compound & space group & system & lab value & method & remark & result \\
\hline
alpha-quartz silicon dioxide & P3_221 & +3% uniaxial strain along [1-100], other dimensions held & - & GGA-PBE & - & wavenumber of the lowest-lying optical phonon at the Brillouin zone centre (negative if imaginary) 99.54 1/cm \\
lithia & Fm-3m & at 4.5 GPa & Li2O (Fm-3m) at ambient pressure: band gap = 8.0 eV & GW (G0W0@PBEsol) & - & calculated Eg 7.49 eV \\
Ge1 Si7 & R3 & - & - & GGA-PBEsol & - & density of states within about 0.2 eV of the Fermi energy 0.104 states/eV per atom \\
Al3 As4 Ga1 & P-43m & - & - & r²SCAN & - & average volume per atom 22.9 Å^3/atom \\
marcasite iron ditelluride & - & - & - & PET-OMAD-S (machine-learned potential) & - & polycrystalline shear modulus in the Voigt-Reuss-Hill approximation 66.20 GPa; VRH Young's modulus 163.5 GPa; Poisson's ratio from the Hill-averaged bulk and shear moduli 0.235; polycrystalline longitudinal sound velocity 4.784 km s⁻¹; isotropic aggregate VS 2.816 km s⁻¹; Debye temperature ΘD from the average sound velocity 338.8 K \\
Fe1 Mn1 Ni1 & P3m1 & - & - & GGA-PBEsol & - & density of states within about 0.2 eV of the Fermi energy 1.267 states/eV per atom; average Fermi velocity 2.808 10⁵ m/s \\
SiC4 & R3m & -2% biaxial strain in the (0001) plane & - & GGA-PBE & - & strain energy per atom 14.97 meV/atom; direction-averaged in-plane stress σip (positive for tension) -16.09 GPa \\
Sb2 Zn1 & Pa-3 & - & - & GGA-PBE & - & density of states within about 0.4 eV of the Fermi energy 0.537 states/eV per atom \\
Au1 In1 S3 & Cc & +0.75% biaxial strain in the (001) plane & - & HSE06@PBE & - & calculated lowest direct bandgap 2.427 eV \\
F8 Ge1 Si1 & C2/m & - & - & PBE+D3(BJ) & doubtful & average volume per atom 12.3 Å^3/atom \\
Br1 Cl3 Cs4 & Pmmm & - & - & GW (G0W0@PBE) & - & calculated Eg 7.20 eV \\
C2 Ge2 Hf1 Si3 & Cmm2 & - & - & r²SCAN & - & density ρ 5.594 g/cm^3; nearest-neighbor distance averaged over all atoms 2.056 Å; unit-cell parameter a 6.196 Å; unit-cell parameter b 7.462 Å; lattice constant c 5.548 Å; avg. NN distance at the Hf site (4 neighbors) 2.416 Å \\
chalcopyrite CuGaSe2 & I-42d & +0.5% biaxial strain in the (001) plane & - & MACE-MPA-0+D3(BJ) (machine-learned potential) & - & strain energy per atom 0.216 meV/atom; direction-averaged in-plane stress σip (positive for tension) 0.320 GPa \\
Mn1 Ru1 Ti1 V1 & P4mm & - & - & GGA-PBE & - & density of states within about 0.2 eV of the Fermi energy 0.301 states/eV per atom; average Fermi velocity 4.273 10⁵ m/s \\
wurtzite CdSe & P63mc & +1.6% biaxial strain in the (11-20) plane, other dimensions held & unstrained CdSe (hexagonal, P63mc): band gap = 1.7 eV & HSE06@PBE & - & calculated lowest direct bandgap 1.303 eV \\
PtS2 & Pa-3 & - & - & optB88-vdW & - & bulk elastic modulus 131 GPa \\
Tl2ClI & Amm2 & - & - & rVV10 & - & orientationally averaged effective hole mass (harmonic average) 0.356 mₑ \\
ZrNb5CN5 & P3m1 & - & - & r²SCAN & - & unit-cell parameter a 3.021 Å; lattice constant c 16.66 Å; density ρ 8.043 g/cm^3; nearest-neighbor distance averaged over all atoms 2.204 Å \\
AgTaO3 & R-3c & - & - & SevenNet-l3i5 (machine-learned potential) & - & formation enthalpy -1.99 eV per atom \\
Se1 Te1 W1 & P6_3mc & - & - & mBJ & - & calculated lowest direct bandgap 1.347 eV \\
MnFe2Pd4Ni5 & Pmm2 & +1% biaxial strain in the (001) plane & - & GGA-PBE & - & density of states within about 0.4 eV of the Fermi energy 0.768 states/eV per atom; spin polarization near the Fermi level -48.93 %; largest local spin magnetic moment μ_spin 3.632 Bohr magnetons \\
nickel monoaluminide & R-3m & started as CuPt type & NiAl (Pm-3m): bulk modulus = 158 GPa & PET-OMAD-S (machine-learned potential) & - & bulk elastic modulus 137 GPa \\
Au1 Ga1 Lu1 Sc1 & F-43m & - & - & LDA (VWN) & - & density of states within about 0.2 eV of the Fermi energy 0.700 states/eV per atom; average Fermi velocity 3.702 10⁵ m/s \\
zinc telluride & F-43m & at 2 GPa & ZnTe (F-43m) at ambient pressure: volume = 28.22 Å³/atom (diffraction) & r²SCAN & - & average volume per atom 27.2 Å^3/atom \\